formula  symmetry  case  method  calculated band gap [eV]  observed
CaTe2O5  P21/c  -  HSE06+D3  4.6  -
tetragonal scheelite BiVO4  -  using the r²SCAN-relaxed structure  DD-RSH-CAM with spin-orbit coupling  3.7  -
MnGeP2  I-42d  -  revPBE  0.6  -
cotunnite-type PbBr2  -  geometry: r2SCAN-rVV10  DD-r2SCANH with spin-orbit coupling  3.9  band gap = 4.23 eV (from exciton spectrum)
α-FeP4  -  -  HSE06+D3  2.0  band gap = 0.32 eV (monoclinic, 300 K, thermal gap, twice the resistivity activation energy, resistivity vs temperature)
CsBi4Te6  C2/m  -  DFT (PBEsol)  0.3  band gap = 0.1 eV (powder, 295 K, infrared diffuse reflectance)
calomel (HgCl)  -  -  HSEsol  3.6  band gap = 3.5 eV
natrotantite (Na2Ta4O11)  -  using the r²SCAN-relaxed structure  HSE06 hybrid DFT  5.0  band gap = 4.1 eV (powder, UV-vis diffuse reflectance)
Ba5(BO3)3F  Pnma  using the r²SCAN-relaxed structure  mTASK  7.1  optical gap = 5.42 eV (orthorhombic, Sr5(BO3)3F type, single crystal, 80 K, optical absorption)
diamond cubic Si  Fd-3m  using the r²SCAN-relaxed structure  LC-ωPBE  5.3  band gap = 1.12 eV (cubic, 298 K)
SnGeS3  P21/c  geometry: r2SCAN-rVV10  QSGW  2.9  band gap = 2.23 eV
Bi3O4Cl  C2/c  using the r²SCAN-relaxed structure  DD-RSH-CAM with spin-orbit coupling  4.1  optical gap = 2.79 eV (powder, indirect)
orthorhombic LaInO3  Pnma  -  AM05  2.9  -
CaWO4  I41/a  -  r2SCAN0  7.0  -
AgTaO3  R3c  -  r2SCAN+rVV10, corrected for spin-orbit coupling  2.2  -
K2Zn(CN)4  Fd-3m  -  HSEsol  7.8  -
rock-salt KCl  Fm-3m  -  optB86b-vdW  5.2  band gap = 8.5 eV (NaCl type)
chalcopyrite MgSiP2  I-42d  -  BEEF-vdW  1.6  band gap = 2.34 eV (chalcopyrite, UV-vis-NIR transmittance)
Rb2CuVS4  Fddd  on the r2SCAN+rVV10 structure  an optimally tuned hybrid with spin-orbit coupling  2.9  -
tetragonal KHF2  -  -  PBE0  10.0  -
cubic CdTe  -  geometry: r2SCAN-rVV10  G0W0@HSE06  2.0  band gap = 1.5 eV (sphalerite, at Γ)
TaCl5  C2/m  -  r2SCAN0  5.0  -
Sr2AlNbO6  Fm-3m  -  r2SCANh  4.4  -
herzenbergite (SnS)  -  -  DFT (PBEsol)  0.6  band gap = 1.1 eV
perovskite BaZrS3  Pnma  on the r2SCAN+rVV10 structure  G0W0@r2SCAN, plus r2SCAN's shift by spin-orbit coupling  2.0  band gap = 1.92 eV (single crystal, 295 K, band-to-band photoluminescence)
HgCdSBr  Cmmm  geometry: r2SCAN-rVV10  mBJ  0.0  HgCdSBr (orthorhombic): band gap = 2.41 eV
chalcopyrite AgGaS2  I-42d  -  r2SCAN+D3  1.6  band gap = 2.76 eV (298 K)
Tl3TaS4  I-43m  on the r2SCAN+rVV10 structure  G0W0@r2SCAN  3.7  optical gap = 2.6 eV (optical transmittance edge)
Na2ZnGe2S6  Cc  using the r²SCAN-relaxed structure  HSE06 hybrid DFT  3.5  band gap = 3.25 eV
Ba2InSbSe5  Cmc21  -  r2SCAN0  2.4  band gap = 1.92 eV (powder)
LiGaO2  Pna21  on the r2SCAN structure  evGW0  6.5  band gap = 5.2 eV
Cs4Ge(P2Se6)2  Pca21  on the r2SCAN+rVV10 structure  r2SCAN with spin-orbit coupling  1.5  Cs4Ge(P2Se6)2 (orthorhombic): band gap = 2.0 eV